First-principles data

DFT-LDA gives PuSi in F4̄3m (remark: not the ground state) an E_form of 0.91 eV atom⁻¹.

r²SCAN gives Fe3In in Pm-3n an E_form of 0.20 eV atom⁻¹.

r2SCAN+SOC predicts that IrZrSi in P6̄2m has an E_form of -1.16 eV atom⁻¹.

PBEsol+D3(BJ) predicts that GaSe in I4/mmm has an E_form of -0.44 eV atom⁻¹. In the lab, GaSe (phase not stated) shows a formation enthalpy of -161.2 kJ/mol.

optB86b-vdW predicts that GaCuBeSe₃ in Cc (remark: doubtful: it includes the strain energy of another functional's geometry) has an E_form of -0.55 eV atom⁻¹.

r²SCAN gives NiRbCsI₅ in Imm2 an E_form of -1.12 eV atom⁻¹.

PET-OMat-S (machine-learned potential) gives Mg2Ru2Ga3 in C2/m an E_form of -0.22 eV atom⁻¹.

MS-PBEl gives Mo₃TiS₂Te₆ in P3m1 (remark: doubtful: it includes the strain energy of another functional's geometry) an E_form of -0.43 eV atom⁻¹.

GGA-PBEsol gives BaPdIrSi2 in I-4m2 an E_form of -0.73 eV atom⁻¹.

SOGGA predicts that GaMnCo₂ in Pm3̄m (remark: doubtful: it includes the strain energy of another functional's geometry) has an E_form of -0.19 eV atom⁻¹. Experimentally, GaMnCo2 (Fm-3m) has a formation enthalpy of -0.312 eV/atom (powder, 298 K, high-temperature direct synthesis calorimetry).

GGA-PBEsol predicts that CuBa₂O₂ClBr in I4mm has an E_form of -2.10 eV atom⁻¹.

HSE gives Ta3Zr2CN4 in P3m1 an E_form of -1.08 eV atom⁻¹.

r2SCAN-L gives GaCoSrO₆ in P3̄1c (remark: doubtful: it includes the strain energy of another functional's geometry) an E_form of -1.44 eV atom⁻¹.

HSE gives Pd₆AlHf in P4/mmm (remark: doubtful: it includes the strain energy of another functional's geometry) an E_form of -0.92 eV atom⁻¹.

BEEF-vdW gives Bi8Te3 in R-3m an E_form of -0.11 eV atom⁻¹.

MS2 predicts that Sn₃Ni₂Au in P6₃/mmc (remark: doubtful: it includes the strain energy of another functional's geometry) has an E_form of -0.31 eV atom⁻¹.

r²SCAN predicts that InAu₂Gd₂ in P4/mbm has an E_form of -0.86 eV atom⁻¹.

HSE gives MgPb₂SeTe₂ in I4/mmm (remark: doubtful: it includes the strain energy of another functional's geometry) an E_form of -0.64 eV atom⁻¹.

r2SCAN+D3(BJ) gives SbNO₂H₆ in Cmmm an E_form of 0.57 eV atom⁻¹.

r²SCAN predicts that Ir₂Mg₄YSr in Amm2 has an E_form of -0.39 eV atom⁻¹.

WC predicts that PbPtSr in P2₁3 (remark: doubtful: it includes the strain energy of another functional's geometry) has an E_form of -0.55 eV atom⁻¹.

r²SCAN predicts that ordered SnCd₃S₃.₅Se₀.₅ in P3m1 has an E_form of -0.61 eV atom⁻¹.

r²SCAN predicts that Al₂Li in Fm3̄m has an E_form of 0.23 eV atom⁻¹.

GGA-PBEsol gives GaNiRu₂Y₄ in R3̄m an E_form of -0.38 eV atom⁻¹.

DFT-LDA gives Al₄Ga₂AsP₅ in P3m1 an E_form of -0.51 eV atom⁻¹.

HSE predicts that MgSnHfO4 in Imma (remark: doubtful: it includes the strain energy of another functional's geometry) has an E_form of -2.58 eV atom⁻¹.

WC predicts that LiNaGeTeO₆ in R3 (remark: doubtful: it includes the strain energy of another functional's geometry) has an E_form of -1.64 eV atom⁻¹.

r²SCAN gives Co₄Ru₅Nb₃ in Pmmm an E_form of -0.08 eV atom⁻¹.

r²SCAN gives NiRu₃Zr₂Si₂Ge in Amm2 an E_form of -0.64 eV atom⁻¹.

DFT-LDA predicts that Au₃CuLa₂Sb₄ in P4̄m2 (remark: doubtful: it includes the strain energy of another functional's geometry) has an E_form of -0.50 eV atom⁻¹.

r²SCAN gives Zn₂GeVP₄ in I4̄ an E_form of -0.25 eV atom⁻¹.

PET-OMat-S (machine-learned potential) gives InNi₂PdSb in P3m1 an E_form of -0.24 eV atom⁻¹.